DFT results

r²SCAN run on CoSc6AlO12 [R-3] finished: magnetization M = 0.00 μB per atom
r²SCAN+U run on monoclinic Lu7BiMo4O24 [P2, no. 3], temperature: 300 finished: phonon thermal conductivity κph in the direction where it is highest, from the Boltzmann equation with r2SCAN+U at 300 K = 2.50 W m-1 K-1, average lattice thermal conductivity of the isotopically pure crystal at 300 K (BTE, r2SCAN+U) = 2.21 W m-1 K-1, 4-phonon to total scattering rate ratio τ_4ph⁻¹/τ_tot⁻¹ for heat-carrying modes (phonon BTE, r2SCAN+U, 300 K) = 11.3 %, phonon mean free path at 50% cumulative lattice thermal conductivity at 300 K (BTE, r2SCAN+U) = 29.5 nm, lattice thermal conductivity along the a axis at 300 K from the Boltzmann transport equation with r2SCAN+U = 2.04 W m-1 K-1, κ_lat,b (300 K, BTE, r²SCAN+U) = 2.50 W m-1 K-1
r²SCAN+rVV10 run on monoclinic Li2Sr2Ca2Ge2Te4Se3 [Cm, no. 8] finished: heat of formation = -1.41 eV atom⁻¹
GGA-PBEsol run on rhombohedral Fe4CoAlSi4 [R3m, no. 160] finished: shear modulus G = 132 GPa, E = 337 GPa
r²SCAN run on Sm2Zr2O7 [Fd-3m] finished: heat of formation = -3.77 eV atom⁻¹ [measured: formation enthalpy = -4130 kJ/mol (298 K)]
r²SCAN run on orthorhombic Ti2GeO6 [Pnnm, no. 58] finished: ρ_calc = 4.84 g/cm³, energy relative to competing phases = 12 meV atom⁻¹, E_coh = 6.16 eV atom⁻¹
r²SCAN run on orthorhombic cadmium aluminum sulfide [Cmcm, no. 63] finished: heat of formation = -1.12 eV atom⁻¹
r²SCAN+rVV10 run on cubic CrCd3Al28Sb32 [P-43m, no. 215] finished: bulk modulus B = 55 GPa
GGA-PBEsol run on TbCoGeH2 [P63/mmc] finished: ρ_calc = 8.58 g/cm³, electronic DOS g(EF) = 0.70 per eV per atom
r²SCAN run on tetragonal CaZn10In [I4_1/amd, no. 141] finished: magnetization M = 0.00 μB per atom
r²SCAN+rVV10 run on hexagonal tungsten(IV) selenide [P6_3mc, no. 186], (10-10) face finished: γ_surf = 1.65 J/m^2
r²SCAN run on trigonal SrHf2N3 [P-3m1, no. 164] finished: heat of formation = -1.74 eV atom⁻¹
r²SCAN run on monoclinic zinc cobaltite [P2/m, no. 10], (110) face, no spin finished: γ_surf = 1.55 J/m^2
r²SCAN+rVV10 run on tetragonal CaYTe2 [P4/nmm, no. 129] finished: heat of formation = -1.73 eV atom⁻¹
ensemble Monte Carlo (on r²SCAN's valleys corrected by HSE06) run on SnGe5O12 [P-31m], bands: hse06, direction: fastest, kelvin: 300, field: 300, length: 50 finished: peak electron drift velocity = 2.85 10⁷ cm/s, field required for 90% of maximum electron velocity = 290 kV/cm, electric field at peak electron drift velocity = 400 kV/cm, relative decrease in electron velocity between the peak-velocity field and twice that field = 30 %, electron drift velocity vd at E = 300 kV/cm = 2.60 10⁷ cm/s, mean electron energy ⟨E⟩ (F = 300 kV/cm) = 0.232 eV
evGW0 run on orthorhombic CH2B3N3 [Pmm2, no. 25] finished: calculated electronic band gap = 6.84 eV
r²SCAN run on orthorhombic NaSn3P3 [Pmc2_1, no. 26] finished: V/N = 27.0 Å3/atom
r²SCAN run on tetragonal CaMgAg5 [I-4m2, no. 119] finished: electron-phonon resistivity at 300 K = 7.4 μΩ cm
LDA run on monoclinic Rb2NaBiF6 [P2_1/c, no. 14], compare: mixture finished: volume in the local-density approximation = 16.84 Å3/atom, energy of formation ΔEf (DFT-LDA) = -2.815 eV atom⁻¹ [measured: Rb2NaBiF6 (Fm-3m): volume = 18.24 Å³/atom (diffraction)]
r²SCAN run on orthorhombic Zn3Ga4N6 [Pnnm, no. 58] finished: heat of formation = -0.35 eV atom⁻¹
r²SCAN+rVV10 run on K2AgAu [Cmcm] finished: reflectance difference between polarizations at 633 nm = 42 points
r²SCAN, with HSE06's ε∞ run on cubic GdW2O6N [Pa-3, no. 205] finished: ε(0) = 7.4
r²SCAN+rVV10 run on cubic LiSb2S4 [Fd-3m, no. 227] finished: heat of formation = -0.48 eV atom⁻¹
GGA-PBEsol run on B2 RhAl [Pm-3m] finished: bulk modulus B = 214 GPa